Computed values

crystal & space group & system & functional & mean atomic volume [Å³/atom] & lab value \\
\hline
Au2AgSn & P-6m2 & +1.6% biaxial strain in the (0001) plane & r2SCAN meta-GGA & 22.0 & - \\
Rb2ThF6 & P-62m & - & SevenNet-0 (machine-learned potential) & 18.1 & volume 17.29 Å³/atom (diffraction) \\
M'-type TaYO$_{4}$ & - & +0.5% equibiaxial strain in (100) & DFT (PBEsol) & 12.2 & unstrained TaYO4 (P2/c): volume 12.25 Å³/atom (diffraction) \\
SbI$_{3}$Cl$_{8}$ & P$\bar{1}$, triclinic & uniaxial strain ε = +0.5% along [100] & MACE-MPA-0+D3(BJ) (machine-learned potential) & 33.0 & unstrained SbI3Cl8 (P-1): volume 31.29 Å³/atom (diffraction) \\
Ir$_{2}$La$_{2}$I & P6$_{3}$/mmc, hexagonal & - & PET-OMat-S (machine-learned potential) & 29.5 & - \\
cubic CsGeI3 & Pm-3m & - & r2SCAN meta-GGA & 42.4 & CsGeI3 (R3m): volume 42.79 Å³/atom (293 K, diffraction) \\
Fe2NiB3 & Cmcm & -1.5% biaxial strain in the (001) plane & DFT (PBE) & 7.8 & - \\
Janus SnSSe & P3m1, trigonal & +1.2% equibiaxial strain in (0001) & SevenNet-0+D3(BJ) (machine-learned potential) & 23.5 & - \\
K3AuH4O4 & Imm2 & - & DFT (PBEsol) & 13.0 & - \\
Bi$_{2}$Se$_{3}$ & Pnma, orthorhombic & -2% equibiaxial strain in (100) & CHGNet 0.3.0+D3(BJ) (machine-learned potential) & 25.9 & unstrained Bi2Se3 (Pnma): volume 28.11 Å³/atom (diffraction) \\
ZnCd$_{2}$S$_{2}$Se & P3m1, trigonal & - & DFT (PBE) & 25.3 & - \\
Pt$_{4}$MoW$_{6}$Nb & Pm, monoclinic & +1% equibiaxial strain in (010) & DFT (PBEsol) & 15.8 & - \\